Q: What does PBEsol give for NiCu5Al2 in R-3m (-1% biaxial strain in the (11-20) plane)?
A: The c is 19.72 Å, the D_calc is 7.652 g/cm^3, the mean nearest-neighbour distance is 2.444 Å, the d_min(Ni–first shell) is 2.464 Å, the distance from Ni to its farthest first-shell neighbor is 2.491 Å and the strain perpendicular to the (11-20) plane is 0.696 %.

Task: estimate the PBEsol result for Sn2GeSi5 in R3m (+2% biaxial strain in the (100) plane).
Answer: c 81.31 Å, D_calc 3.834 g/cm^3, mean nearest-neighbour distance 2.441 Å, d_min(Sn–first shell) 2.542 Å, distance from Sn to its farthest first-shell neighbor 2.689 Å and strain perpendicular to the (100) plane -1.107 %

Task: estimate the PBE result for LuAlO3 in R32 (remark: doubtful).
Answer: c 13.91 Å

Experimentally, unstrained MnFeAs (P-62m) has a = 6.263, c = 3.544 Å (diffraction).
Task: estimate the PBE result for MnFeAs (manganese iron arsenide) in No. 189 (+0.75% (10-10) biaxial strain).
Answer: c 3.363 Å, D_calc 7.821 g/cm^3, d_min(Fe–first shell) 2.357 Å, distance from Fe to its farthest first-shell neighbor 2.402 Å and strain perpendicular to the (10-10) plane -0.693 %

When unstrained C (graphite, P63/mmc) is measured, the density is 2.22 g/cm³ (true density).
Task: estimate the rev-vdW-DF2 result for C in No. 166 (+0.5% uniaxial strain parallel to [1-100]).
Answer: c 20.55 Å, D_calc 2.203 g/cm^3, mean nearest-neighbour distance 1.425 Å, d_min(C–first shell) 1.425 Å, distance from C to its farthest first-shell neighbor 1.429 Å and avg. transverse strain ε_T -0.031 %

Task: estimate the PBE result for LiHgC12 (lithium mercury carbide) in No. 191 (remark: doubtful).
Answer: c 12.13 Å

Experiment gives unstrained SiC (4H, P63mc) a = 3.073, c = 10.115 Å and a density of 3.2 g/cm³.
Q: What does PBEsol give for 4H-SiC in P63mc (-1.5% biaxial strain in the (10-10) plane)?
A: The c is 9.943 Å, the D_calc is 3.284 g/cm^3, the mean nearest-neighbour distance is 1.871 Å, the d_min(Si–first shell) is 1.870 Å, the distance from Si to its farthest first-shell neighbor is 1.884 Å and the strain perpendicular to the (10-10) plane is 0.560 %.

Task: estimate the PBE result for TaRu2Al intermetallic in No. 123 (-0.75% uniaxial strain parallel to [100]).
Answer: c 6.106 Å, D_calc 11.54 g/cm^3, mean nearest-neighbour distance 2.667 Å, d_min(Ru–first shell) 2.658 Å, distance from Ru to its farthest first-shell neighbor 3.123 Å and avg. transverse strain ε_T 0.192 %

Q: What does PBE give for MgCdSSe in No. 156 (-1.6% (10-10) biaxial strain)?
A: The c is 6.755 Å, the D_calc is 3.966 g/cm^3, the mean nearest-neighbour distance is 2.538 Å, the d_min(Cd–first shell) is 2.551 Å, the distance from Cd to its farthest first-shell neighbor is 2.628 Å and the strain perpendicular to the (10-10) plane is 1.642 %.

Experiment gives unstrained ZrO2 (tetragonal, P42/nmc) a = 3.601, c = 5.174 Å (298 K, in oxidized Zr(Cr0.4Fe0.6)2 powder, XRD Rietveld) and a density of 6.1 g/cm³.
Q: What does PBE give for tetragonal ZrO2 (-1.5% (100) biaxial strain)?
A: The c is 5.201 Å, the D_calc is 6.015 g/cm^3, the mean nearest-neighbour distance is 2.079 Å, the d_min(O–first shell) is 2.071 Å, the distance from O to its farthest first-shell neighbor is 2.096 Å and the strain perpendicular to the (100) plane is 1.193 %.

Task: estimate the r2SCAN+D3(BJ) result for GeGa2Te4 in No. 166 (remark: doubtful: two programs disagree under rev-vdW-DF2).
Answer: c 42.62 Å

In experiments on unstrained Ba2TiSi2O8 (fresnoite, P4bm), the density is 4.43 g/cm³. In experiments on unstrained Ba2TiSi2O8 (fresnoite, tetragonal, P4bm), a = 8.521, c = 5.21 Å (single crystal).
Task: estimate the LDA result for Ba2TiSi2O8 in P4bm (-1.5% biaxial strain in the (100) plane).
Answer: c 5.033 Å, D_calc 4.679 g/cm^3, mean nearest-neighbour distance 1.775 Å, d_min(Si–first shell) 1.585 Å, distance from Si to its farthest first-shell neighbor 1.653 Å and strain perpendicular to the (100) plane 1.220 %

Q: What does LDA give for MgHgSe2 (magnesium mercury selenide) in No. 160 (+2% (10-10) biaxial strain)?
A: The c is 20.90 Å, the D_calc is 5.841 g/cm^3, the mean nearest-neighbour distance is 2.586 Å, the d_min(Hg–first shell) is 2.637 Å, the distance from Hg to its farthest first-shell neighbor is 2.649 Å and the strain perpendicular to the (10-10) plane is -2.222 %.

Task: estimate the r2SCAN result for TaVCN in P31m (-0.75% uniaxial strain along [11-20]).
Answer: c 5.516 Å, D_calc 10.66 g/cm^3, mean nearest-neighbour distance 2.135 Å, d_min(V–first shell) 2.102 Å, distance from V to its farthest first-shell neighbor 2.139 Å and avg. transverse strain ε_T 0.163 %

Experimentally, unstrained CuInS2 (roquesite, I-42d) has a density of 4.8 g/cm³ (calculated from X-ray cell). Experimentally, unstrained CuInS2 (P-4m2) has a = 3.932, c = 5.498 Å (single crystal, single-crystal X-ray diffraction).
Task: estimate the PBEsol result for CuAu-ordered CuInS2 in No. 115 (-2% uniaxial strain parallel to [100]).
Answer: c 5.526 Å, D_calc 4.876 g/cm^3, mean nearest-neighbour distance 2.329 Å, d_min(Cu–first shell) 2.279 Å, distance from Cu to its farthest first-shell neighbor 2.282 Å and avg. transverse strain ε_T 0.664 %

Q: What does r2SCAN give for Sr2ZrTiO6 (strontium zirconium titanium oxide) in No. 87 (-1.5% uniaxial strain parallel to [110])?
A: The c is 8.147 Å, the D_calc is 5.307 g/cm^3, the mean nearest-neighbour distance is 2.101 Å, the d_min(Ti–first shell) is 1.939 Å, the distance from Ti to its farthest first-shell neighbor is 1.982 Å and the avg. transverse strain ε_T is 0.314 %.